First-principles data

Formula & Symmetry & System & Functional & Theoretical smallest direct gap [eV] & measured \\
\hline
ordered MgTe$_{0.25}$Se$_{0.75}$ & #215 & - & HSE06@PBE & 2.954 & - \\
GaInS$_{3}$ & #12 & +2% biaxial strain in the (100) plane & GLLB-SC & 1.656 & unstrained GaInS3 (P61): band gap 2.73 eV (imaging spectroscopic ellipsometry) \\
ordered W$_{0.5}$Mo$_{0.5}$SSe & #8 & +1.2% shear strain between [010] and [001] & PBE0@PBE & 2.534 & W0.5Mo0.5SSe (alloy, P63/mmc): optical gap 1.74 eV (nanostructure, UV-Vis absorbance) \\
O$_{8}$Si$_{3}$Ti & #5 & - & HSE & 6.324 & - \\
CdO$_{4}$Sn$_{3}$ & #99 & - & PBE+D3(BJ) & 1.193 & - \\
zinc-blende BP & F-43m & +1.5% biaxial strain in the (001) plane & GW (G0W0@PBEsol) & 4.044 & BP (F-43m): smallest direct gap 4.25 eV (film, photo- and electroreflectance) \\
indium vanadate & #88 & - & B3LYP & 3.469 & - \\
rutile GeO2 & P42/mnm & +1.5% biaxial strain in the (001) plane & HSE06@PBE & 2.846 & unstrained GeO2 (rutile, P42/mnm): band gap 4.68 eV \\
O$_{6}$PbSrTi$_{2}$ & #225 & - & HSE & 3.306 & - \\
gallium selenide & - & two-dimensional crystal & GLLB-SC & 3.511 & - \\
FeRuS$_{4}$ & #10 & +0.5% biaxial strain in the (010) plane & GW (G0W0@PBEsol) & 1.039 & - \\
AlLa$_{2}$O$_{6}$Sc & #123 & - & GGA-PBEsol & 2.849 & - \\
GeSi$_{5}$ & #156 & - & GW (G0W0@PBEsol) & 1.911 & - \\
Sr2PbSnO6 & I4/m & at 6 GPa & HSE & 2.330 & - \\
perovskite cesium calcium chloride & - & +1.5% biaxial strain in the (110) plane & GW (G0W0@PBE) & 7.936 & - \\
ordered Ba$_{0.5}$Ca$_{0.5}$Se & #166 & at 6 GPa & revPBE & 2.229 & - \\